Calculated properties

Within HSE06+D3, NaLi2AuO2 (Ibam) is found to have a calculated least direct gap of 2.64 eV and a density of 6.72 g/cm³. Within PBE, Re3Ir (P6_3/mmc) is found to have a volume of 14.8 Å³ per atom. Within r2SCAN, Mn2GeAs (P-6m2) is found to have a density of 6.39 g/cm³, a cohesive energy of 3.60 eV/atom and a states at Fermi level of 0.36 per eV per atom. RbMg2AlSe4 (Ama2) was studied in HSEsol, where its net moment equals 0.00 μB per atom. CaMgNiSn (F-43m) was studied in PBE, where its volume equals 19.8 Å³ per atom. Within r2SCAN+U, Cs3NiO2(O2)2 (P-1) is found to have a calculated least direct gap of 0.50 eV. VMn2Zn (Fm-3m) was studied in PBEsol, where its density equals 7.84 g/cm³ and its states at Fermi level equals 0.30 per eV per atom. Within r2SCAN, Cr2ThO6 (C2/m) is found to have an energy of formation of -2.78 eV per atom. potassium tetrachlorochromate(II) (P-1) was studied in r2SCAN+rVV10, where its density equals 2.28 g/cm³, its energy above competing phases equals 105 meV/atom and its cohesive energy equals 3.40 eV/atom. SrRh2Sb2 (P4/nmm) was studied in r2SCAN (remark: the magnetic order is undecided), where its net moment equals 0.00 μB per atom. Within G0W0@r2SCAN, NaHS (P21/m) is found to have a calculated excess of the least direct gap over the band gap by G0W0, before the exciton of 0.00 eV. Within HSE06 under pressure (with r2SCAN's cells and pressures), Sr2Re6S11 (R-3c) is found to have a least direct HSE06 gap's slope with the logarithm of the volume of 3.29 eV. CaFe6P4 (Amm2) was studied in r2SCAN, where its largest atomic moment equals 2.62 μB, its magnetisation equals 0.49 T, its size of the spin polarisation at Fermi level equals 37 % and its lead of parallel spins over the best other order equals -71 meV per magnetic atom. Within HSE06, cubic tin(II) telluride is found to have a calculated band gap of 0.18 eV. When SnTe (Fm-3m) is measured, the band gap is 0.3 eV (NaCl type). Within HSE06, Cs2BaF4 (Pbca) is found to have an energy of formation of -3.24 eV per atom. Within r2SCAN, CaFe4Sb12 (Im-3) is found to have a volume of 22.9 Å³ per atom. Within a fit to the RPA's screening (on r2SCAN's bands), LaWO4Br (P-1) is found to have an inverse range of the screening of 1.28 Å⁻¹. Within r2SCAN, Sc2CuSi2 (C2/m) is found to have a net moment of 0.08 μB per atom. MnCrO3 (Cc) was studied in r2SCAN+U, where its density equals 5.16 g/cm³ and its energy above competing phases equals 48 meV/atom. Within r2SCAN+rVV10, Ba2ZnAs2 (Ibam) is found to have an energy of formation of -1.17 eV per atom. Tm5CuTl2 (I4/mcm) was studied in r2SCAN (remark: 4f moments left out; the magnetic order is undecided), where its largest atomic moment equals 0.07 μB, its magnetisation equals 0.06 T, its size of the spin polarisation at Fermi level equals 37 % and its lead of parallel spins over the best other order equals 3 meV per magnetic atom. Within r2SCAN, Mn2Ir4P (I4/mmm) is found to have a density of 15.41 g/cm³, an energy above competing phases of 86 meV/atom, a cohesive energy of 5.86 eV/atom and a states at Fermi level of 0.54 per eV per atom. Cs2SbCl6 (P4/mmm) was studied in r2SCAN, where its volume equals 32.4 Å³ per atom. lithium ferrite (P4_332) was studied in r2SCAN+U, where its calculated least direct gap equals 2.48 eV. Within r2SCAN, Mn3BiSb2 (R-3m) is found to have a volume of 22.9 Å³ per atom. Within r2SCANh, ZnBe2MoN4 (P-42m) is found to have a calculated band gap of 2.85 eV. Within r2SCANh, O'3-sodium manganese dioxide is found to have a volume of 10.7 Å³ per atom. Measurements on it find a volume of 10.70 Å³/atom (diffraction). Within r2SCAN+D4, SClF3 (P-43m) is found to have a calculated band gap of 3.98 eV. RbAgBr3 (P2_1/c) was studied in r2SCAN, where its volume equals 32.3 Å³ per atom. Co2ICl3 (C2) was studied in r2SCAN+U+rVV10, where its density equals 3.48 g/cm³ and its energy above competing phases equals 66 meV/atom. RbLiSi2O5 (Pca2_1) was studied in DD-r2SCANH with spin-orbit coupling, where its excess of the least direct gap over the band gap by DD-r2SCANH equals 0.00 eV. Within PBE, ScTi2B2O (Cmmm) is found to have a bulk modulus of 196 GPa.